DFT results

PBE gives Ca5As2Te (space group I4/mcm) a V/N of 29 Å^3/atom.

PBE gives KNaTe (space group Pnma) a V/N of 35 Å^3/atom. In the lab, it shows a volume of 33.78 Å³/atom (diffraction).

r2SCAN predicts that YSiF7 (space group P2_1) has a V/N of 12 Å^3/atom.

r2SCAN predicts that CsAg2TeCl (space group I4mm) has a V/N of 32 Å^3/atom.

LAK predicts that Ba2SiP4 (space group I-42d) has a V/N of 27 Å^3/atom.

r2SCAN gives Li5BiO4 (space group C2) a V/N of 10 Å^3/atom.

r²SCAN+D4 gives LuOCl (space group R-3m) a V/N of 18 Å^3/atom.

r2SCAN gives L10 MnGa a V/N of 14 Å^3/atom.

PBE predicts that Ca7YIr2 (space group Fd-3m) has a V/N of 34 Å^3/atom.

r2SCAN gives Li4PtAs2 (space group Pnnm) a V/N of 16 Å^3/atom.

r²SCAN+U predicts that Rb2HfF6 (space group Fm-3m) has a V/N of 19 Å^3/atom. When Rb2HfF6 (P-3m1) is measured, the volume is 17.43 Å³/atom (diffraction).

r²SCAN+U predicts that Rb3V(O2)4 (space group I-42m) has a V/N of 16 Å^3/atom.

HSE06 predicts that ScAs (space group F-43m) has a V/N of 28 Å^3/atom. Measurements on ScAs (Fm-3m) find a volume of 20.39 Å³/atom (diffraction).

r2SCAN predicts that SrPd3O4 (space group Pm-3n) has a V/N of 12 Å^3/atom. In the lab, it shows a volume of 12.36 Å³/atom (diffraction).

r2SCAN gives Sr2HfReO6 (space group P21/c) a V/N of 13 Å^3/atom.

r²SCAN+rVV10 gives Pm2AsS (space group I4_1/amd) a V/N of 25 Å^3/atom.